DFT results

Ta₂VFe₄Al (space group P4/mmm, No. 123) by r2SCAN -> volume 13 Å³/atom
Zn₂Sc₂O₅ (space group Pnma, No. 62) by r2SCAN -> volume 12 Å³/atom
Gd₄O₅ (space group P4₂mc, No. 105) by r2SCAN -> volume 18 Å³/atom
Be₂SiON₂ (space group Pmc2₁, No. 26) by r2SCAN -> volume 8 Å³/atom
NaLi5S3 (space group Imm2) by r2SCAN+rVV10 -> volume 17 Å³/atom
YCoMnF7 (space group Pna21) by r2SCAN+U -> volume 13 Å³/atom
Hf₂PNS (space group P2₁/m, No. 11) by r2SCAN+rVV10 -> volume 18 Å³/atom
Ge2S4F (space group C2) by r2SCAN+rVV10 -> volume 23 Å³/atom
Sc2SnTe5 (space group C2/m) by r2SCAN+rVV10 -> volume 31 Å³/atom
Ni₃Fe₅AlCr₃O₁₅N (space group Cm, No. 8) by r2SCAN -> volume 10 Å³/atom
AgCo₂InTe₆ (space group P1, No. 1) by r2SCAN+rVV10 -> volume 27 Å³/atom
NaLi3Ga4Te8 (space group P-4) by HSE06 -> volume 31 Å³/atom
Fe₂Au₅As₃ (space group P2₁, No. 4) by r2SCAN+rVV10 -> volume 17 Å³/atom
Tl₂HgCd₃Te₅ (space group Pm, No. 6) by r2SCAN+rVV10 -> volume 34 Å³/atom
AuTaO₄ (space group P2₁/m, No. 11) by r2SCAN -> volume 13 Å³/atom
delafossite copper aluminum dioxide (space group R3̄m, No. 166), non-spin-polarized by HSE06 -> volume 10 Å³/atom [experimental value: CuAlO2 (R-3m): volume = 10.04 Å³/atom (diffraction)]